DFT results

r2SCAN meta-GGA run on La2Rh2B2CN (P4mm), (1,1) superlattice finished: formation energy = -0.9 eV per atom
r2SCAN meta-GGA run on CdSbP (R3m) finished: density of states within about 0.4 eV of the Fermi level = 0.348 states/eV per atom
r2SCAN meta-GGA run on CdTi2Si (R-3m) finished: volume = 19 Å³ per atom
HSE12 run on AgCuIn2 (P-6m2) finished: density of states within about 0.4 eV of the Fermi level = 0.269 states/eV per atom
r2SCAN-L run on TlRbLi2TeSe (Pm), (2,2) superlattice (remark: doubtful) finished: hole mass (harmonic mean over directions) = 0.643 m_e
r2SCAN meta-GGA run on SiGeO4 (P2221), 2 + 2 superlattice (remark: doubtful) finished: hole mass (harmonic mean over directions) = 3.478 m_e
HSE06 hybrid DFT run on RbZnAs (P6_3/mmc) finished: hole mass (harmonic mean over directions) = 0.148 m_e
HSE06 hybrid DFT run on Ba2Sr2AgAuO4F2 (Cm), (2,2) superlattice finished: density = 5.628 g/cm³, mean distance to the nearest neighbour = 2.294 Å, lattice constant a = 17.90 Å, lattice constant b = 4.051 Å, lattice constant c = 7.033 Å, β of the conventional cell = 97.65 °
r2SCAN meta-GGA run on gallium orthovanadate (I-4) (remark: doubtful) finished: hole mass (harmonic mean over directions) = 5.198 m_e
HSE06+D3 run on VSe2H, sheet, 2L, parallel orientation, Se eclipsing Se finished: electron affinity = 4.0 eV
HSE06 hybrid DFT run on Sc4Au2ZnAl (R-3m) finished: theoretical band gap = 0.0 eV
r2SCAN meta-GGA run on Ga2Al2N3P (R3m) finished: lattice constant a = 3.282 Å, lattice constant c = 33.03 Å, density = 4.308 g/cm³, mean distance to the nearest neighbour = 1.979 Å, mean distance from Ga to its nearest neighbour = 1.973 Å
DFT (PBEsol) run on Au2MnRhS4 (P2), (1,1) superlattice finished: density of states within about 0.4 eV of the Fermi level = 0.413 states/eV per atom, spin polarisation near the Fermi level = -64.32 %, largest spin moment on one atom = 1.974 μB
HSE06 hybrid DFT run on pyrite palladium diselenide finished: theoretical band gap = 0.0 eV; vs experiment: PdSe2 (layered pentagonal, Pbca): band gap 0.49 eV (300 K, photoconductor spectral response)
DFT (PBEsol) run on diiron carbide (Pnnm) finished: magnetic moment = 1.0 μB per atom; vs experiment: Fe2C (χ, C2/c): saturation moment per atom 1.17 μB
EV93 run on SnHgSe2, sheet, untwisted bilayer, Se facing a hollow of the other layer (remark: doubtful) finished: ionization energy = 3.7 eV
r2SCAN meta-GGA run on Sr4CdInSi2 (Pmm2), (1,1) superlattice finished: reflectance at 589 nm = 43.80 %, refractive index at 589 nm = 2.854, extinction coefficient at 589 nm = 2.336, refractive index at 193 nm = 0.997, extinction coefficient at 193 nm = 1.571
WC run on GeBi2S2Te2 (Imm2) (remark: doubtful: it includes the strain energy of another functional's geometry) finished: formation energy = -0.1 eV per atom
r2SCAN-L run on Cs2RuI6 (Fm-3m) finished: magnetic moment = 0.2 μB per atom
DFT (PBEsol) run on CdHgC2N4 (R-3m), (1,1) superlattice finished: electron effective mass = 0.64 electron masses
r2SCAN meta-GGA run on W2IrRh (Pmma), (1,1) superlattice finished: density of states within about 0.4 eV of the Fermi level = 0.673 states/eV per atom
r2SCAN meta-GGA run on NbIr3 (P6_3/mmc) finished: lattice constant a = 5.550 Å, lattice constant c = 4.461 Å, density = 18.69 g/cm³, mean distance to the nearest neighbour = 2.739 Å, mean distance from Nb to its 12 nearest neighbours = 2.768 Å; vs experiment: NbIr3 (L12, Pm-3m): density 18.8 g/cm³
HSE06 hybrid DFT run on uranium oxide telluride (P4/nmm) (remark: doubtful) finished: theoretical band gap = 0.0 eV; vs experiment: band gap 0 eV (a metal, no gap)
SevenNet-l3i5 (machine-learned potential) run on Lu6Al2CO (P4/mmm), (2,2) superlattice finished: volume = 20 Å³ per atom